Calculated properties

Crystal; Space group; System; experimental value; Functional; Result
monoclinic Cu2GeS3; Cc; -; band gap = 1.59 eV (exciton photoluminescence); HSE06 hybrid DFT; calculated energy band gap 1.2 eV
ordered Cd0.8Zn0.2S; No. 160; -; -; HSE06 hybrid DFT; calculated energy band gap 2.2 eV
Mg3Mn2C5N10; No. 12; -; -; r2SCAN+rVV10; "energy of the next band above the CBM at the same k-point, relative to the CBM 0.15 eV; closest approach in energy of the top valence band to the next lower band around the VBM 0.00 eV; m_h* along the lightest direction 0.77 mₑ; m_h* along the heaviest direction 16.21 mₑ; abs(E_v↑ − E_v↓) 0.00 eV; separation ΔE between the top valence band and the next lower band at the hole band edge 0.02 eV"
Sr5O4Te; No. 63; -; -; r2SCAN meta-GGA; "rigidity modulus 31 GPa; Young's modulus 79 GPa"
GeSi5C6; P31m; -; -; r2SCAN+rVV10; formation energy from the elements -0.2 eV per atom
Sc4CsGeN3; No. 63; -; -; r2SCAN meta-GGA; "volumetric mass density 4.32 g/cm3; E_compound − E_competing phases 143 meV/atom; cohesive energy 5.40 eV per atom; electronic density of states at the Fermi level N(E_F) 0.05 per eV per atom"
UCoSrBaO6; No. 4; -; -; r2SCAN+U; net magnetic moment μ 0.0 Bohr magnetons per atom
KGaP2; P212121; (001) surface; -; r2SCAN meta-GGA; ionization energy 2.1 eV
Y4Te4S; I4/m; -; -; r2SCAN meta-GGA; net magnetic moment μ 0.0 Bohr magnetons per atom
NaCuO2; Cmcm; -; -; r2SCAN+U; calculated direct band gap 1.38 eV
Mo2Ta7RbN10; No. 38; -; -; r2SCAN+rVV10; formation energy from the elements -1.2 eV per atom
SnCa2SrTe4 (130); No. 8; -; -; r2SCAN meta-GGA; surface energy 0.4 J/m²